First-principles data

## Sr2PbGeO6 (space group Fm-3m)
rSCAN results
remark: doubtful: it includes the strain energy of another functional's geometry
formation energy from the elements: -2.2 eV atom⁻¹

## WN (space group P63/mmc)
GGA-PBEsol results
DOS within ~0.2 eV of EF: 0.396 states/eV per atom
average Fermi velocity: 8.042 10⁵ m/s

## Y3TaO7 (space group Cmcm), +2% biaxial strain in the (001) plane
HSE06@PBE results
calculated minimum direct band gap: 5.418 eV

## NaCl-type BaTe, +2.4% [001] uniaxial strain
PET-OMat-S (machine-learned potential) results
E_strain: 4.476 meV per atom
stress along the uniaxial loading direction (positive for tension): 1.274 GPa

## AlGa₅P₆ (space group No. 156)
r2SCAN+rVV10 results
remark: doubtful: it includes the strain energy of another functional's geometry
formation energy from the elements: -0.5 eV atom⁻¹

## low cristobalite (SiO₂), +1% [110] uniaxial strain
GGA-PBEsol results
V/N: 15 Å³ per atom
lab value: unstrained SiO2 (P41212): volume 14.35 Å³/atom (diffraction)

## 15R-SiC, (0001)-plane biaxial strain: +0.5%
r²SCAN results
remark: without LO-TO splitting
ω_max(Γ): 940 1/cm
lab value: unstrained SiC (15R, R3m): highest zone-centre phonon 965 cm⁻¹ (Raman)

## AlInScN₃ (space group No. 156), +1.5% [112̄0] uniaxial strain, lateral dimensions fixed
r²SCAN results
mean NN distance: 2.178 Å
min. Sc–1NN distance: 2.212 Å
maximum distance from Sc to its first-shell neighbors: 2.246 Å

## Ag₅AsBr₂ (space group No. 166)
GGA-PBEsol results
ρ: 7.230 g cm⁻³
mean NN distance: 2.695 Å
lattice parameter a: 4.348 Å
unit cell dimension c: 32.57 Å
⟨dNN⟩ (As site, 8-fold coordination): 2.604 Å

## ordered Ge₀.₃Si₀.₇ (space group No. 44), (001)-plane biaxial strain: +3%
r²SCAN results
V/N: 22 Å³ per atom

## ordered CdTe₀.₇₅Se₀.₂₅ (space group No. 215), (111)-plane biaxial strain: -1.5%
DFT-LDA results
remark: without LO-TO splitting
ω_max(Γ): 180 1/cm

## CaF2-type In₂Pt
GGA-PBE results
remark: without LO-TO splitting
ω_max(Γ): 129 1/cm

## AlH₃ (space group No. 167), -1% [0001] uniaxial strain
GGA-PBE results
E_strain: 0.317 meV per atom
stress along the uniaxial loading direction (positive for tension): -1.031 GPa

## Fe3PtB4 (space group Pm)
GGA-PBEsol results
net spin moment: 0.3 μB per atom

## ZB InAs, (001)-plane biaxial strain: -1%
GFN1-xTB (tight binding) results
E_strain: 0.749 meV per atom
mean biaxial stress (tension positive): -0.457 GPa

## MnTiSr₂O₆ (space group No. 123)
DFT-LDA results
remark: not the ground state
V/N: 11 Å³ per atom

## rock-salt ZnTe (space group Fm-3m)
PET-OMat-S (machine-learned potential) results
incompressibility: 56 GPa
lab value: ZnTe (cubic ZnS type, F-43m): bulk modulus 51 GPa (mean cation polyhedral modulus, equals crystal's by symmetry)

## Ge3Si (space group P63mc), -2.4% biaxial strain in the (0001) plane
MACE-MPA-0 (machine-learned potential) results
V/N: 22 Å³ per atom

## BiSb₃Te₆ (space group No. 160), +1.5% (0001) biaxial strain, out-of-plane dimension fixed
PET-OMat-S+D3(BJ) (machine-learned potential) results
E_strain: 3.468 meV per atom
mean biaxial stress (tension positive): 1.133 GPa

## V₃HfO₈ (space group No. 47), (001)-plane biaxial strain: +4.5%
GGA-PBEsol results
lattice parameter a: 3.091 Å
lattice constant b: 6.824 Å
unit cell dimension c: 6.428 Å
ρ: 5.625 g cm⁻³
mean NN distance: 1.981 Å
min. V–1NN distance: 1.930 Å

## GeSi4 (space group Cm), +1% biaxial strain in the (100) plane
PET-OMat-S (machine-learned potential) results
E_strain: 2.330 meV per atom
mean biaxial stress (tension positive): 1.774 GPa

## cubic Laves phase Al₂Y, (001)-plane biaxial strain: +1%
GGA-PBE results
V/N: 21 Å³ per atom

## Sn₂Ni₃Au₃ (space group No. 187)
MACE-MPA-0 (machine-learned potential) results
formation energy from the elements: 0.0 eV atom⁻¹

## high-temperature hexagonal CuCsCl₃
GGA-PBE results
V/N: 28 Å³ per atom
lab value: CuCsCl3 (P6122): volume 26.94 Å³/atom (diffraction)